Computed values

| compound | symmetry | method | result | observed |
|---|---|---|---|---|
| Zr$_{3}$MnAl$_{3}$Ge$_{2}$ | P$\bar{6}$2m, no. 189 | DFT-r2SCAN | electric field gradient V$_{zz}$ at Zr -3.00 ×10²¹ V/m²; EFG asymmetry parameter η at the Zr site 0.85; magnitude of e²qQ/h at the Zr site 12.8 MHz; highest Zr NQR frequency 3.47 MHz; electric field gradient V$_{zz}$ at Mn -0.30 ×10²¹ V/m²; EFG asymmetry parameter η at the Mn site 0.07 | - |
| (C$_{2}$H$_{6}$OS)(CHBr$_{3}$) | Cc, no. 9 | r²SCAN+rVV10 | K$_{0}$ 10 GPa | - |
| epsilon-NbN | P63/mmc | DFT-r2SCAN | real dielectric function ε$_{1}$(633 nm) -19; imaginary part of the relative permittivity at 633 nm 19 | - |
| SrMnO3 | C2/m | DFT-HSE06 | highest Mn on-site moment magnitude within atom-centered spheres 2.57 μB | SrMnO3 (cubic, Pm-3m): ordered moment 2.6 μB (for Mn, 77 K) |
| Ba$_{2}$Pt$_{6}$SiP | R$\bar{3}$m, no. 166 | DFT-r2SCAN | 450 nm reflectance 48 %; 550 nm reflectance 49 %; 633 nm reflectance 46 %; 650 nm reflectance 46 % | - |
| barium tellurate | P2$_{1}$/c, no. 14 | DFT-r2SCAN | elastic stiffness C46 3.9 GPa | - |
| YPt$_{2}$Zn$_{5}$ | Immm, no. 71 | DFT-r2SCAN | volume-normalized absorption cross section of a small nanosphere in water (400–700 nm) 20 μm²/μm³; volume-normalized absorption cross section of a small nanosphere in water (700–1350 nm) 3.4 μm²/μm³ | - |
| YCoSi3 | I4mm | DFT-r2SCAN | average Bader charge of Y 1.71 e; average Bader charge of Co -1.16 e; average Bader charge of Si -0.19 e | - |
| W3MoTe2Se6 | P-6m2 | r²SCAN+rVV10 | W 5d orbital occupancy per atom 5.1; occupied W 5d band center relative to the valence band maximum -3.09 eV; Mo 4d orbital occupancy per atom 5.2; occupied Mo 4d band center relative to the valence band maximum -3.32 eV; Te 5s orbital occupancy per atom 1.8; occupied Te 5s band center relative to the valence band maximum -11.36 eV | - |
| SrMnF$_{4}$ | I4$_{1}$/a, no. 88 | r²SCAN+U shifted to the HSE06 gap | long-wavelength refractive index 1.48; ε$_{inf}$ 2.19; refractive index n (λ = 589 nm) 1.49; birefringence Δn at long wavelengths 0.003; Δn at 589 nm 0.003; Abbe number 86 | - |
| CaIn2 | P63/mmc | DFT-r2SCAN | electric field gradient V$_{zz}$ at Ca 0.01 ×10²¹ V/m²; electric field gradient V$_{zz}$ at In 4.60 ×10²¹ V/m²; EFG asymmetry parameter η at the In site 0.00; magnitude of e²qQ/h at the In site 85.9 MHz; highest In NQR frequency 14.3 MHz | - |
| LaErS$_{3}$ | P2$_{1}$/m, no. 11 | DFT-r2SCAN | V/N 23.5 Å³ per atom | LaErS3 (Pnma): volume 23.38 Å³/atom (193 K, diffraction) |
| RbGa(NH2)4 | P4/n | r²SCAN + SOC | SOC-induced valence-band spin splitting 0.00 meV; valence-band spin-splitting constant 0.00 eV Å; conduction-electron spin splitting 0.00 meV; linear spin-splitting coefficient of the conduction band 0.00 eV Å | - |
| GdBr2F | P63/mmc | r²SCAN+rVV10 shifted to the HSE06 gap | long-wavelength refractive index 1.89; ε$_{inf}$ 3.57; refractive index n (λ = 589 nm) 1.92; birefringence Δn at long wavelengths 0.006; Δn at 589 nm 0.006; Abbe number 36 | - |
| cubic double perovskite Sr$_{2}$MgTeO$_{6}$ | Fm$\bar{3}$m, no. 225 | DFT-r2SCAN | distance to the convex hull 0.0 meV atom⁻¹; E$_{coh}$ 5.01 eV per atom; mass density 5.65 g/cm³; formation energy with SOC -2.537 eV per atom | - |
| FeNiAs | P4/nmm, no. 129 | r²SCAN + SOC | magnetic polarization J (spin only) 0.81 T | - |